Calculated properties

| crystal | space group | case | theory | remark | result | expt. |
|---|---|---|---|---|---|---|
| In2Ga3Al2P7 | R3m | Tl dopant on an In site (Tl_{In}) (site 1 of 2), 16.7% Tl | HSE | - | computed widest DOS gap near the Fermi level EF 1.794 eV; computed electronic gap between occupied and empty levels 1.794 eV | - |
| Cd6SnO8 | Fm-3m | neutral native O interstitial (O_{i}), 30-atom cell | HSE | - | computed widest DOS gap near the Fermi level EF 1.300 eV; computed electronic gap between occupied and empty levels 1.300 eV; total spin magnetic moment of the cell 0.000 μ_B; largest single-site spin moment (m_max) 0.000 μ_B | - |
| Zn4P6N12O | I-43m | - | HSE | - | computed widest DOS gap near the Fermi level EF 4.636 eV; computed electronic gap between occupied and empty levels 4.636 eV | - |
| NiWO4 | P2/c | As substituting for O (next to 2 Ni and 1 W), 1 in 16 | HSE | not the ground state | computed widest DOS gap near the Fermi level EF 1.472 eV; computed electronic gap between occupied and empty levels 1.472 eV; total spin magnetic moment of the cell 7 μ_B; largest single-site spin moment (m_max) 1.763 μ_B | undoped NiWO4 (wolframite, P2/c): band gap 2.97 eV |
| MgCdZn2Te4 | P3m1 | - | WC | - | computed widest DOS gap near the Fermi level EF 1.125 eV; computed electronic gap between occupied and empty levels 1.125 eV | - |
| Ga2AlP2As | P3m1 | neutral P-on-As antisite (next to 1 Al and 3 Ga), 36-atom cell | GW (G0W0 from r²SCAN) | - | computed widest DOS gap near the Fermi level EF 2.050 eV; computed electronic gap between occupied and empty levels 2.050 eV | - |
| AgZnGaS3 | Cm | - | DD-PBE0 | - | computed widest DOS gap near the Fermi level EF 1.999 eV; computed electronic gap between occupied and empty levels 1.999 eV | - |
| SrGa2Te4 | Cccm | Ag dopant on a Sr site (Ag_{Sr}), 1 in 4 | HSE | - | computed widest DOS gap near the Fermi level EF 0.666 eV; computed electronic gap between occupied and empty levels 0.000 eV | undoped SrGa2Te4 (I4/mcm): band gap 0.93 eV (powder, 295 K, diffuse reflectance) |
| cubic pyrochlore Ca2Ta2O7 | - | Na dopant on a Ca site (Na_{Ca}), 1 in 8 | GGA-PBEsol | - | computed widest DOS gap near the Fermi level EF 2.798 eV; computed electronic gap between occupied and empty levels 0.000 eV | - |
| Na3InCl6 | R-3 | Br substituting for Cl, 1 in 18 | LDA | - | computed widest DOS gap near the Fermi level EF 3.030 eV; computed electronic gap between occupied and empty levels 3.030 eV | - |
| ordered ZrBr1.5Cl1.5 | P-62m | - | r²SCAN+D3(BJ)+SOC | - | computed widest DOS gap near the Fermi level EF 1.519 eV; computed electronic gap between occupied and empty levels 0.438 eV | - |
| Al4GeSiO10 | Amm2 | - | HISS | - | computed widest DOS gap near the Fermi level EF 7.488 eV; computed electronic gap between occupied and empty levels 7.488 eV | - |